First-principles data

Q: What does linear response in r²SCAN give for cubic tantalum(IV) carbide?
A: The electron-phonon coupling λ in r2SCAN is 0.95.
In the lab, TaC (Fm-3m) shows an electron–phonon coupling constant of 0.65 (rock salt, powder, by McMillan's formula, specific heat and Tc with McMillan formula).

Task: estimate the linear response in r²SCAN result for hexagonal WC (P-6m2).
Answer: electron-phonon coupling λ in r2SCAN 0.16

Q: What does linear response in r²SCAN give for Tm3Os (Pnma)?
A: The electron-phonon coupling λ in r2SCAN is 0.40.

Q: What does linear response in r²SCAN give for PtGe2 (platinum digermanide) (Pnnm)?
A: The electron-phonon coupling λ in r2SCAN is 0.45.